orthorhombic perovskite YCoO3 was studied in r2SCAN+U, where its mean atomic volume equals 10.2 Å³ per atom.

Al12As in R-3m was studied in r²SCAN, where its mean atomic volume equals 16.2 Å³ per atom.

H in an interstitial position in LaAl2 in P6/mmm was studied in r²SCAN, where its Eb of one added H atom equals 0.60 eV, its relaxation volume of one H interstitial equals -2.5 Å³ and its change in total cell magnetisation on addition of one hydrogen atom equals 0.00 μ_B.

Sr7Ti6GeO21 in R-3 was studied in HSE06, where its calculated VBM–CBM gap equals 3.55 eV.

PbFCl-type NdOCl was studied in LDA, where its mean atomic volume equals 17.5 Å³ per atom. When it is measured, the volume is 18.25 Å³/atom (diffraction).

Within rev-vdW-DF2, the SmSI-type HfNCl(0001) surface is found to have a surface formation energy of 0.12 J m⁻².

Within r²SCAN, In2Ge3Te3O18 in P321 is found to have a mean atomic volume of 11.8 Å³ per atom.

SrCu2SiSe4 in Ama2 was studied in r2SCAN+rVV10, where its magnetic moment per atom equals 0.00 Bohr magnetons per atom.